Simulation summary

RbAgTiO₃ in C2/c
functional: DFT-PBEsol
me*: 0.66 m₀

Sb₄Se₃Te₃ in Cm, sheet, 1 monolayer
functional: PBE+D3(BJ)
remark: doubtful
electron affinity χ: 4.64 eV

Hf₃TiC₄ in R3̄m
functional: SevenNet-l3i5 (machine-learned potential)
second-order elastic constant C44: 188.2 GPa
νH: 0.210
isotropic aggregate VP: 6.596 km/s
transverse acoustic velocity vT in polycrystalline form: 3.997 km/s
ΘD (elastic): 574.8 K

In2Ga3P5 in Imm2, (100) surface, 6.0 Å film
functional: DFT-PBE
electron affinity χ: 4.67 eV

NbVP₂ (010) in Imm2, 6.6 Å thick
functional: DFT-PBE
surface energy γ: 2.17 J/m2

tantalum disilicide (110) in I4/mmm, 9.3 Å thick
functional: DFT-PBE
surface energy γ: 2.15 J/m2

rock-salt MgS in Fm-3m, As substituting for S, 3.7% As
functional: PBEsol+D3
total spin moment per cell: 1 μ_B
maximum spin magnetic moment on a single atom: 0.214 μ_B

chalcopyrite AISe (110), 13.1 Å thick
functional: optB86b-vdW
computed E_gap: 0.78 eV
experimental value: bulk AgInSe2 (I-42d): band gap = 1.2 eV (powder, optical band gap)

Ti₂CN (110) in P4/mmm, 8.5 Å thick
functional: DFT-PBE
N(E) within ~0.2 eV of EF: 0.247 states/eV per atom

Hf₂TiSnO₈ in P2
functional: MACE-MPA-0+D3(BJ) (machine-learned potential)
volume: 13.4 A^3/atom

TiVGe₄ in F222, substitutional Mn on the vanadium site, site fraction 1/6
functional: DFT-r2SCAN
remark: doubtful
substitution energy E_sub: 0.81 eV

SiC₇ in P4̄3m, substitutional Ge on the C site (next to 3 C and 1 Si), site fraction 1/28
functional: DFT-HSE06
computed largest energy gap near the Fermi level: 2.829 eV
computed electronic gap between occupied and empty levels: 2.829 eV